compound	symmetry	case	theory	remark	result	measured
rhombohedral dichromium triselenide	R-3, #148	(0001) plane strained biaxially by +2.4%	DFT (PBE)	doubtful	N(E) within ~0.2 eV of E_F 0.152 states/eV per atom; spin polarization P close to the Fermi level 95.49 %	-
ordered Ga1.5Al0.5O3	R3, #146	+3.6% uniaxial deformation along [11-20]	DFT-LDA	-	calculated direct band gap 3.083 eV	Ga1.5Al0.5O3 (alloy, monoclinic beta, C2/m): band gap 5.15 eV (film, XPS energy loss onset)
ordered LaAl1.5In0.5	Pmm2, #25	-	DFT-LDA	-	cell volume per atom 23.7 Å³ per atom	-
HgZnAsBr	P3m1, #156	-	DFT (PBEsol)	-	cell volume per atom 26.9 Å³ per atom	-